Computed values

Q: What does SCAN give for MgLa2CoAg [P4/mmm]?
A: The calculated band gap Eg is 0.00 eV.

Q: What does GW (G₀W₀@HSE06) give for Cd6S2SeTe3 [No. 156]?
A: The calculated Eg^dir is 1.251 eV.

Q: What does DFT (r2SCAN) give for BaPt3Cu2 [No. 191] (+1.2% uniaxial strain along [0001])?
A: The mean lateral strain ε_lat is -0.345 %.

Task: estimate the DFT (r2SCAN) result for Cd2SeTe [No. 115].
Answer: bulk modulus 46 GPa

Q: What does PET-OMAD-S (machine-learned potential) give for Tl2PbBr4 [No. 12] (-3.6% uniaxial strain along [100])?
A: The energy relative to the unstrained structure is 0.692 meV per atom and the axial stress under uniaxial loading (tensile positive) is -0.164 GPa.

Task: estimate the DFT (LDA) result for Rb4OsO4 [C2/m].
Answer: calculated band gap Eg 0.19 eV

Q: What does PET-OMat-S+D3(BJ) (machine-learned potential) give for Ga2AlB3N6 [No. 189]?
A: The lowest zone-center optical phonon frequency (negative if imaginary) is -312.3 cm-1.

Task: estimate the PET-MAD-S 1.6+D3(BJ) (machine-learned potential) result for In4GaAlAs6 [No. 8] (-0.8% biaxial strain in the (001) plane).
Answer: volume 25.8 A^3/atom

Q: What does r2SCAN+SOC give for Pt5ZnSi [No. 123] (remark: doubtful)?
A: The DOS near EF (about ±0.2 eV) is 0.581 states/eV per atom.

Task: estimate the DFT (r2SCAN) result for Ca3YNP2 [Immm] (+0.75% uniaxial strain along [001]).
Answer: effective mass of electrons 0.29 m₀

Task: estimate the DFT (LDA) result for CoNi2Ge [No. 123] (remark: without LO-TO splitting).
Answer: highest phonon wavenumber at q = 0 (without LO–TO splitting) 313 cm-1

Q: What does TM give for TaAg6Sb [No. 123]?
A: The DOS near EF (about ±0.2 eV) is 0.720 states/eV per atom.

Q: What does optB88-vdW give for K4NiPdS4 [C2/m] (-2.4% biaxial strain in the (001) plane)?
A: The calculated band gap Eg is 0.61 eV.

Q: What does DFT (LDA) give for MgGeN2 [No. 166] (+1% uniaxial strain along [1-100])?
A: The calculated band gap Eg is 2.36 eV.
When MgGeN2 (Pna21) is measured, the band gap is 4.28 eV (film, optical transmittance).

Q: What does hybrid DFT (HSE06) give for MgGeS3 [No. 15]?
A: The calculated Eg^dir is 2.621 eV.

Q: What does DFT (r2SCAN) give for Y6IrTeSe [No. 190]?
A: The density is 6.607 g/cm3, the average distance from each atom to its closest neighbor is 3.037 angstrom, the lattice parameter a is 8.206 angstrom, the cell length c is 8.035 angstrom and the Y-site bond distance averaged over the first neighbor shell is 3.358 angstrom.

Q: What does PET-OMat-S (machine-learned potential) give for MnAl4 [I4/m]?
A: The E_form is -0.15 eV/atom.
In the lab, MnAl4 (phase not stated) shows a formation enthalpy of -20.6 kcal/mol (298 K).

Q: What does DFT-PBEsol give for ScNi2TaO6 [No. 146]?
A: The G_VRH is 71.59 GPa, the Hill Young's modulus EH is 191.0 GPa, the single-crystal elastic constant C11 is 280.4 GPa, the single-crystal elastic constant C12 is 142.4 GPa and the single-crystal elastic constant C13 is 150.0 GPa.

Task: estimate the DFT-PBEsol result for Co2AlSi [No. 225] (spins alternating (110) planes).
Answer: density 6.709 g/cm3 and average distance from each atom to its closest neighbor 2.404 angstrom

Task: estimate the rVV10 result for MgMnSi [P4/nmm].
Answer: orbital magnetic moment μL of the most magnetic species 0.032 Bohr magnetons, Poisson's ratio from the Hill-averaged bulk and shear moduli 0.264, vL (polycrystal) 6.593 km s⁻¹, polycrystalline transverse sound velocity 3.732 km s⁻¹ and ΘD (elastic) 494.9 K

Q: What does DFT (r2SCAN) give for Sn3GeTe4 [No. 13] (+3% uniaxial strain along [001])?
A: The lattice parameter a is 7.613 angstrom, the lattice constant b is 8.923 angstrom, the cell length c is 7.913 angstrom, the density is 6.154 g/cm3, the average distance from each atom to its closest neighbor is 2.994 angstrom and the smallest first-neighbour distance of tin is 3.036 angstrom.

Q: What does DFT (r2SCAN) give for Mn23Si6 [No. 225] (at 1.5 GPa) (remark: doubtful)?
A: The DOS near EF (about ±0.4 eV) is 0.749 states/eV per atom, the electron spin polarization in an energy window around EF is -52.39 %, the G_VRH is 51.93 GPa, the Hill Young's modulus EH is 132.3 GPa, the single-crystal elastic constant C11 is 150.1 GPa and the single-crystal elastic constant C12 is 71.40 GPa.

Q: What does SevenNet-0+D3(BJ) (machine-learned potential) give for LaFBr2 [No. 160]?
A: The volume is 26.3 A^3/atom.

Task: estimate the hybrid DFT (HSE06) result for CuAl2 [No. 139].
Answer: bulk modulus 100 GPa
Experiment gives CuAl2 (I4/mcm) a bulk modulus of 113.4 GPa (4.2 K, ultrasonic pulse-echo).

Q: What does LAK give for C6H8Cl2N2Ni [No. 13]?
A: The effective mass of electrons is 2.16 m₀.

Q: What does r2SCAN+rVV10 give for Y3Co4As4 [No. 71]?
A: The volume is 16.5 A^3/atom.

Q: What does TM give for Sn2Pb3Si3 [Amm2] (-0.75% biaxial strain in the (001) plane) (remark: doubtful: the k-mesh, or the interpolation on it, may be too coarse)?
A: The DOS near EF (about ±0.2 eV) is 0.140 states/eV per atom.

Task: estimate the DFT-PBEsol result for Sn4SSe3 [Cmmm].
Answer: E_form -0.44 eV/atom

Task: estimate the DFT-PBEsol result for Zr3MoCo2Cu2 [No. 99].
Answer: E_form -0.03 eV/atom

Task: estimate the DFT (r2SCAN) result for Fe2Co2Si [No. 166].
Answer: lowest zone-center optical phonon frequency (negative if imaginary) 230.3 cm-1

Q: What does hybrid DFT (HSE06) give for SrAg2SnS3Se [No. 1] (-0.75% uniaxial strain along [010])?
A: The lattice parameter a is 6.389 angstrom, the lattice constant b is 6.367 angstrom, the cell length c is 6.414 angstrom, the density is 4.940 g/cm3, the average distance from each atom to its closest neighbor is 2.526 angstrom and the smallest first-neighbour distance of strontium is 3.165 angstrom.

Q: What does DFT (r2SCAN) give for Pt3Mn4 [R3] (at 20 GPa) (remark: not the ground state)?
A: The magnetization M is 2.27 μ_B/atom.